{"compound": "WMoC", "space_group": "P213", "method": "DFT-PBE", "calculated E_gap [eV]": 0.00}
{"compound": "gadolinium orthochromite", "space_group": "#62", "method": "DFT (r2SCAN)", "formation energy [eV per atom]": -3.15}
{"compound": "LiZrPb intermetallic", "space_group": "#194", "method": "DFT (r2SCAN)", "theoretical density [g/cc]": 8.34, "E_compound − E_competing phases [meV per atom]": 27, "cohesive energy [eV per atom]": 3.72, "density of states at the Fermi level [per eV per atom]": 0.38}
{"compound": "sodium lithium arsenide NaLi2As", "space_group": "#186", "method": "r²SCAN+rVV10", "theoretical density [g/cc]": 2.47, "E_compound − E_competing phases [meV per atom]": 32, "cohesive energy [eV per atom]": 2.55}
{"compound": "Tl2AgSbS4", "space_group": "#9", "method": "r²SCAN+rVV10", "mean atomic volume [Å^3/atom]": 27.0}
{"compound": "Ba3Ag3Sb2As", "space_group": "#155", "method": "DFT (r2SCAN)", "net spin moment [μB/atom]": 0.00}
{"compound": "chromium(III) oxyhydroxide", "space_group": "#62", "method": "r²SCAN+U", "maximum local magnetic moment [Bohr magnetons]": 2.45, "saturation magnetisation μ_0M_s [T]": 1.07, "energetic preference for ferromagnetism over the lowest-lying alternative ordering [meV per magnetic atom]": 2}
{"compound": "silver indium ditelluride", "space_group": "#72", "method": "r²SCAN+rVV10", "formation energy [eV per atom]": -0.28, "experimental value": "AgInTe2 (I-42d): formation enthalpy -123 kJ/mol"}
{"compound": "tetrasodium silicate", "space_group": "#114", "method": "DFT-PBE", "net spin moment [μB/atom]": 0.00}
{"compound": "Ra3Ag2O4Br2", "space_group": "#139", "method": "rev-vdW-DF2", "formation energy [eV per atom]": -1.74}
{"compound": "vanadium iron boride V11FeB8", "space_group": "#10", "method": "DFT (r2SCAN)", "maximum local magnetic moment [Bohr magnetons]": 2.19, "saturation magnetisation μ_0M_s [T]": 0.11, "abs((N_↑ − N_↓)/(N_↑ + N_↓)) at EF [%]": 29, "energetic preference for ferromagnetism over the lowest-lying alternative ordering [meV per magnetic atom]": 16}
{"compound": "YSiTe3", "space_group": "#148", "system": "start: HSE06", "method": "GW (G0W0 from HSE06)", "calculated E_gap [eV]": 2.12}
{"compound": "disodium diselenide", "space_group": "#38", "method": "hybrid DFT (HSE06)", "calculated E_gap [eV]": 0.83}
{"compound": "LiSiB3", "space_group": "R-3m", "method": "DFT-PBE", "theoretical density [g/cc]": 1.92, "cohesive energy [eV per atom]": 5.12}
{"compound": "AgTaCl7", "space_group": "P1", "method": "r²SCAN+rVV10", "formation energy [eV per atom]": -1.27}
{"compound": "calcium iron oxide Ca3Fe3O8", "space_group": "#8", "method": "a learned potential, on a structure that the potential relaxed and DFT didn't", "V_MLIP (MLIP-relaxed geometry, not DFT-relaxed) [Å^3/atom]": 11.53, "formation energy from a machine-learning potential on its own relaxed structure without DFT relaxation [eV per atom]": -2.368, "machine-learned force field energy above the hull of competing phases (MLFF-optimised geometry, not optimised by DFT) [meV per atom]": 30}
{"compound": "AuSiP", "space_group": "#160", "method": "DFT (r2SCAN)", "width of the central 80% of the occupied Au d states [eV]": 2.84}
{"compound": "tricarbon disulfide", "space_group": "#64", "method": "rev-vdW-DF2", "mean atomic volume [Å^3/atom]": 20.8}
{"compound": "NaPt intermetallic", "space_group": "#194", "method": "DFT (r2SCAN)", "theoretical density [g/cc]": 9.49, "cohesive energy [eV per atom]": 3.71, "density of states at the Fermi level [per eV per atom]": 0.248}
{"compound": "magnesium silicon arsenide", "space_group": "#21", "method": "DFT (r2SCAN)", "mean atomic volume [Å^3/atom]": 23.3}
{"compound": "Dy5Tl4 intermetallic", "space_group": "#64", "method": "DFT-PBE", "formation energy [eV per atom]": -0.32}
{"compound": "Eu2GaO4", "space_group": "I4/mmm", "method": "DFT (r2SCAN)", "formation energy [eV per atom]": -2.87}
{"compound": "copper manganese fluoride CuMnF4", "space_group": "#140", "system": "double counting: following, kelvin: 600", "method": "PBEsol+DMFT at 600 K, paramagnetic", "band gap of the paramagnetic state from DMFT [eV]": 6.2, "DMFT long-time local moment along one axis in the paramagnetic state, maximum over sites [Bohr magnetons]": 4.9, "largest unscreened (instantaneous) local moment along one axis within DMFT [Bohr magnetons]": 4.93}
{"compound": "Nb(BO3)(TeO3)", "space_group": "P3", "method": "hybrid DFT (HSE06)", "calculated E_gap [eV]": 4.43}
{"compound": "Mn4PN5", "space_group": "#21", "method": "DFT (r2SCAN)", "net spin moment [μB/atom]": 0.00}
{"compound": "europium copper zinc phosphide EuCuZnP2", "space_group": "#156", "method": "DFT (r2SCAN)", "net spin moment [μB/atom]": 1.30}
{"compound": "CsCdSbSe3", "space_group": "#40", "method": "DFT (r2SCAN)", "theoretical density [g/cc]": 4.91, "E_compound − E_competing phases [meV per atom]": 34}
{"compound": "MnCrO4", "space_group": "P21/c", "method": "PBE+U", "formation energy [eV per atom]": -1.87}
{"compound": "Cs2Zn3TeS3", "space_group": "#5", "method": "r²SCAN+rVV10", "calculated E_gap [eV]": 2.98}
{"compound": "rutile NbO2", "space_group": "P42/mnm", "system": "compare: structure", "method": "DFT (LDA)", "LDA equilibrium volume [Å^3/atom]": 11.42, "LDA-calculated formation enthalpy ΔHf at 0 K [eV per atom]": -2.878, "experimental value": "formation enthalpy -797 kJ/mol (rutile type); NbO2 (I41/a): volume 11.68 Å³/atom (diffraction)"}
{"compound": "Ca2PbSnTe4", "space_group": "P4/mmm", "method": "DFT (r2SCAN)", "net spin moment [μB/atom]": 0.00}
{"compound": "thallium chloride TlCl2", "space_group": "#88", "method": "hybrid DFT (HSE06)", "calculated min. direct gap [eV]": 3.27}